| crystal | symmetry | system | experiment | method | remark | result |
|---|---|---|---|---|---|---|
| Bi3InS3Se3 | Cm | P substituting for Se (next to 6 Bi), 1 in 9 | - | PBE+D3(BJ) | doubtful: the moment doesn't fit the electron count, so bands are partly filled on this k-mesh | computed width of the largest electronic gap close to E_F 0.620 eV; computed E_LUMO − E_HOMO 0.000 eV |
| chalcopyrite CuInS2 | I-42d | - | band gap 1.53 eV (bulk) | revPBE | - | computed width of the largest electronic gap close to E_F 0.234 eV; computed E_LUMO − E_HOMO 0.234 eV |
| ScInAlN3 | P3m1 | neutral Vac_In center, 24-atom supercell | - | DFT (LDA) | - | computed width of the largest electronic gap close to E_F 1.698 eV; computed E_LUMO − E_HOMO 0.000 eV |
| Sn3GeO8 | Cmmm | neutral Sn vacancy (site 1 of 2), 48-atom cell | - | DFT-PBEsol | - | computed width of the largest electronic gap close to E_F 0.994 eV; computed E_LUMO − E_HOMO 0.000 eV |
| ordered Ga0.5Al1.5O3 | R3 | neutral Vac_O center (site 2 of 2), 40-atom supercell | Ga0.5Al1.5O3 (alloy, R-3c): band gap 7.88 eV (film, XPS energy-loss onset) | DFT (r2SCAN) | - | computed width of the largest electronic gap close to E_F 4.349 eV; computed E_LUMO − E_HOMO 4.349 eV |
| GeSiN2O | P21 | neutral Vac_N center (next to 1 Ge and 2 Si), 30-atom supercell | - | DFT-PBEsol | - | computed width of the largest electronic gap close to E_F 1.592 eV; computed E_LUMO − E_HOMO 0.440 eV |
| cubic perovskite SrZrO3 | - | - | - | hybrid DFT (HSE06) | - | computed width of the largest electronic gap close to E_F 4.834 eV; computed E_LUMO − E_HOMO 4.834 eV |
| In2AlN3 | P3m1 | neutral Vac_N center (next to 3 Al and 1 In), 24-atom supercell | - | PBE0 | doubtful: the moment doesn't fit the electron count, so bands are partly filled on this k-mesh | computed width of the largest electronic gap close to E_F 1.864 eV; computed E_LUMO − E_HOMO 0.000 eV; net spin magnetization integrated over the cell 0.501 μB; max. atomic spin moment m_s 0.029 μB |